DFT results

Task: estimate the r2SCAN meta-GGA result for trigonal Na$_2$InO$_2$F (space group P$\bar{3}$m1).
Answer: heat of formation -2.2 eV atom⁻¹

Task: estimate the r2SCAN meta-GGA result for G-phase Hf$_6$Ni$_{16}$Si$_7$.
Answer: heat of formation -0.8 eV atom⁻¹

Task: estimate the r2SCAN meta-GGA result for tetragonal strontium tetrafluoroberyllate (SrBeF$_4$) (space group I4$_1$/a).
Answer: heat of formation -3.9 eV atom⁻¹

Q: What does r2SCAN meta-GGA give for tetragonal LuAgSe$_2$ (space group P$\bar{4}$2$_1$m)?
A: The heat of formation is -1.4 eV atom⁻¹.

Task: estimate the optB86b-vdW result for HgF2·2H2O (space group C2/m).
Answer: heat of formation -1.2 eV atom⁻¹

Q: What does r2SCAN+rVV10 give for SbSeI (space group F-43m)?
A: The heat of formation is -0.3 eV atom⁻¹.
In the lab, SbSeI (Pnma) shows a formation enthalpy of -77.31 kJ/mol (powder, 298 K, electromotive force).

Task: estimate the r2SCAN+rVV10 result for Rb7Au3W2O8 (space group P-42m).
Answer: heat of formation -1.5 eV atom⁻¹

Task: estimate the r2SCAN meta-GGA result for monoclinic SmThN$_2$Br (space group P2/m).
Answer: heat of formation -2.0 eV atom⁻¹

Task: estimate the r2SCAN meta-GGA result for rhombohedral Sr$_2$Mg$_{11}$Cd$_6$ (space group R$\bar{3}$m).
Answer: heat of formation -0.2 eV atom⁻¹

Q: What does r2SCAN+rVV10 give for rhombohedral LiCuThI$_6$ (space group R3)?
A: The heat of formation is -1.1 eV atom⁻¹.

Q: What does r2SCAN meta-GGA give for tetragonal KPHF$_5$ (space group P4/nmm)?
A: The heat of formation is -2.6 eV atom⁻¹.

Task: estimate the r2SCAN meta-GGA result for monoclinic ordered In$_{0.5}$Ga$_{0.25}$Al$_{0.25}$P (space group Pc).
Answer: heat of formation -0.5 eV atom⁻¹

Task: estimate the r2SCAN meta-GGA result for monoclinic Cu$_2$CoRhO$_4$ (space group P2/m).
Answer: heat of formation -0.9 eV atom⁻¹

Task: estimate the r2SCAN+rVV10 result for Tl4HfTe4 (space group R-3).
Answer: heat of formation -0.6 eV atom⁻¹

Task: estimate the r2SCAN meta-GGA result for tetragonal rubidium perrhenate (RbReO$_4$) (space group I$\bar{4}$2m).
Answer: heat of formation -2.0 eV atom⁻¹
When RbReO4 (I41/a) is measured, the formation enthalpy is -256.9 kcal/mol (298 K).

Q: What does r2SCAN meta-GGA give for rhombohedral LaReN$_3$ (space group R$\bar{3}$c)?
A: The heat of formation is -0.9 eV atom⁻¹.

Q: What does r2SCAN meta-GGA give for B19 MoRh?
A: The heat of formation is -0.2 eV atom⁻¹.

Q: What does r2SCAN+rVV10 give for CsAlS2 (space group C2/c)?
A: The heat of formation is -1.6 eV atom⁻¹.

Task: estimate the r2SCAN meta-GGA result for YScAu2Si2 (space group P-6m2).
Answer: heat of formation -0.8 eV atom⁻¹

Q: What does r2SCAN meta-GGA give for trigonal PdCuSn$_2$ (space group P$\bar{3}$m1)?
A: The heat of formation is -0.2 eV atom⁻¹.

Task: estimate the r2SCAN+rVV10 result for tetragonal Ti$_2$Mo$_3$Si$_3$ (space group I4/m).
Answer: heat of formation -0.6 eV atom⁻¹

Task: estimate the r2SCAN meta-GGA result for orthorhombic Na$_2$TlBO$_3$ (space group Pmmn).
Answer: heat of formation -1.9 eV atom⁻¹

Task: estimate the r2SCAN+rVV10 result for BaAl2TeI6 (space group P1).
Answer: heat of formation -1.1 eV atom⁻¹

Task: estimate the vdW-DF-cx result for trigonal Ge$_2$TeI$_2$ (space group P$\bar{3}$m1).
Answer: heat of formation -0.2 eV atom⁻¹